DFT results

formula  symmetry  system  functional  remark  result  observed
Co3Ni2PtW2  No. 25  +1.5% uniaxial strain along [001], other dimensions held  PBEsol  -  near-Fermi-level density of states (DOS, window half-width ≈ 0.2 eV) 0.807 states/eV per atom; strain energy E_s 3.458 meV atom⁻¹; longitudinal stress in uniaxial tension (+) or compression (−) 5.933 GPa  -
CdMnSe2  Cm  -1.6% biaxial strain in the (001) plane  PBEsol  doubtful  hole effective mass (harmonic mean over directions) 0.408 m0  -
AgAlScSn  No. 47  -  r²SCAN  -  a-axis length 4.201 Å; b-axis lattice constant 4.216 Å; lattice constant c 4.381 Å; ρ 6.390 g/cm^3; ⟨d_NN⟩ 2.976 Å  -
MoReS3Se  P3m1  at 2 GPa  rev-vdW-DF2  -  total magnetic moment per atom 0.06 Bohr magnetons per atom  -
Al8IrNi2PtRh4  No. 44  -3% uniaxial strain along [001]  MACE-MPA-0 (machine-learned potential)  -  strain energy E_s 7.444 meV atom⁻¹; longitudinal stress in uniaxial tension (+) or compression (−) -5.542 GPa  -
Mg3NbIr4  I41/amd  -  r²SCAN  -  E_f -0.56 eV/atom  -
CsIF  I4/mmm  -  r²SCAN  -  E_f -2.03 eV/atom  -
wolframite-type MoNiO4  No. 13  +1.6% uniaxial strain along [010]  M06-SX  -  total magnetic moment per atom 0.33 Bohr magnetons per atom  -
HgPb2S5Sn2  No. 8  Cm order with 62% unlike pairs  SevenNet-0 (machine-learned potential)  -  E_rel (reference: Cm ordering, 14% unlike pairs) -0.648 meV atom⁻¹  -
Co2ScTi  No. 123  -  r²SCAN  -  volume 14.4 Å^3/atom  -
Bi2PdZr6  No. 189  -  SevenNet-0 (machine-learned potential)  -  polycrystalline shear modulus in the Voigt-Reuss-Hill approximation 11.63 GPa; isotropic Young's modulus in the Voigt–Reuss–Hill (VRH) scheme 33.53 GPa; elastic stiffness constant C11 109.4 GPa; elastic stiffness constant C12 93.98 GPa; elastic stiffness constant C13 84.71 GPa; elastic stiffness constant C33 114.8 GPa  -
Al5N3P2  No. 139  -  PBEsol  -  E_f -0.48 eV/atom  -
C3HClS3  No. 14  -  r2SCAN+D3(BJ)  -  conduction-band effective mass 2.63 m0  -
Br4ITl5  No. 12  -1.5% biaxial strain in the (001) plane  PET-OMAD-S (machine-learned potential)  -  volume 35.8 Å^3/atom  -
Sc4FeZn3  P4/mmm  -  PBEsol  -  elastic stiffness constant C33 118.0 GPa; elastic stiffness constant C44 61.69 GPa; Poisson's ratio from the Hill-averaged bulk and shear moduli 0.285; polycrystalline longitudinal sound velocity 5.422 km/s; transverse elastic wave velocity in the polycrystal 2.972 km/s; Debye temperature from elastic wave velocities 383.1 K  -
KRbTe5  No. 8  -  PBEsol  -  E_f -0.51 eV/atom  -
Co7Fe2Pt3  No. 12  -  EAM (force field)  -  polycrystalline shear modulus in the Voigt-Reuss-Hill approximation 50.96 GPa; isotropic Young's modulus in the Voigt–Reuss–Hill (VRH) scheme 140.1 GPa; Poisson's ratio from the Hill-averaged bulk and shear moduli 0.375; polycrystalline longitudinal sound velocity 4.432 km/s; transverse elastic wave velocity in the polycrystal 1.984 km/s; Debye temperature from elastic wave velocities 292.2 K  -
MgPtSi  No. 62  -  PBEsol  -  E_f -0.76 eV/atom  -
CoRhTiZn  No. 216  -  r²SCAN  -  E_f -0.54 eV/atom  -
Mg2Pb3SSe4  No. 160  -  r²SCAN  -  conduction-band effective mass 0.77 m0  -
Hg3PbSTe3  No. 160  -  r²SCAN  -  ρ 7.134 g/cm^3; ⟨d_NN⟩ 2.787 Å; a-axis length 4.531 Å; lattice constant c 48.06 Å; avg. NN distance at the Pb site (4 neighbors) 3.152 Å  -
B27 BFe  -  -  WC  -  near-Fermi-level density of states (DOS, window half-width ≈ 0.4 eV) 0.790 states/eV per atom; near-E_F spin polarization -63.87 %; highest spin magnetic moment among all atomic sites 1.201 μB  ordered moment = 1.1 μB (for Fe, 4 K, magnetisation)
Sr4As2ClBr  P-1  -  r²SCAN  -  conduction-band effective mass 0.40 m0  -
BeHg3Te5Zn  No. 6  -3% biaxial strain in the (001) plane  evGW0@r2SCAN  -  computed direct gap E_g,dir 0.718 eV  -